KVOF₄ (P2₁/c, No. 14) | r2SCAN + spin-orbit coupling | r²SCAN energy gap with spin-orbit interaction: 3.83 eV
wurtzite AlP (P63mc) | r2SCAN + spin-orbit coupling | spin-splitting energy ΔE (VB): 0.00 meV | spin-orbit-induced spin splitting in the conduction band: 0.00 meV
C₅H₁₁CoNO₇S (P2₁, No. 4) | r2SCAN+rVV10 | average volume per atom: 8.9 Å3/atom; vs measured: volume 9.44 Å³/atom (293 K, diffraction)
VWMo₆ (Cmmm, No. 65) | r²SCAN | resistivity–mean free path product along the worst axis: 8.04 ×10⁻¹⁶ Ω m²
LiSnCl₃ (R3c, No. 161) | r2SCAN+rVV10 shifted to the HSE06 gap | ordinary-ray index of refraction at a wavelength of 589 nm: 2.04 | n (E ∥ c, λ = 589 nm): 2.01
GaSbI (C2/m, No. 12) | HSE | theoretical energy gap: 1.17 eV
Sr₂Ta₂O₇ (C2/m, No. 12) | r²SCAN | shortest Ta–O bond length: 1.84 Å | shortest Sr–O bond length: 2.43 Å
Mg6In5Ga (Cmmm) | r²SCAN | reflectance at 450 nm: 82 % | reflectance at 550 nm: 83 % | reflectance at 633 nm: 77 % | reflectance at 650 nm: 75 %